First-principles data

compound; space group; experiment; theory; remark; atomic volume [Å^3/atom]
NiCu; C2/m; -; PET-OMat-S (machine-learned potential); -; 11.2
BaSrTi2O6; Imm2; -; DFT (r2SCAN); -; 12.6
Rh2NiAl3; P4/mmm; -; optB88-vdW; -; 13.0
ZnHgSeTe; C2; -; DFT (r2SCAN); -; 28.7
ordered PdGe0.5Si0.5; P4mm; -; DFT-PBEsol; -; 14.7
Sr2La2CoTe2O12; R-3; -; DFT (r2SCAN); doubtful: two programs disagree under PBEsol; 13.1
LaMo2Si2C; P4/mmm; -; DFT (r2SCAN); -; 16.4
BaSrAg2Sn12; I4/mmm; -; DFT-PBEsol; -; 29.2
Nb6CuAs2; P-62m; -; DFT (r2SCAN); -; 16.8
Tl2ReCl2Br4; C2/m; -; DFT-PBEsol; not the ground state; 28.2
orthorhombic-I hafnium dioxide; Pbca; volume = 11.04 Å³/atom (diffraction); PET-OMAD-S (machine-learned potential); -; 10.8
Mg2Cd4Se5Te; Cm; -; DFT (r2SCAN); -; 29.1
HfTi2Cu4Si4; Imm2; -; PET-OMAD-S (machine-learned potential); -; 13.7
trichromium dicarbide; Cmcm; Cr3C2 (Pnma): volume = 9.02 Å³/atom (diffraction); PET-OMat-S (machine-learned potential); -; 8.9
Ag2AuVTe4; P-42m; -; DFT (r2SCAN); -; 32.0
Zr6Al2GaN3; C2/m; -; DFT-PBEsol; -; 16.0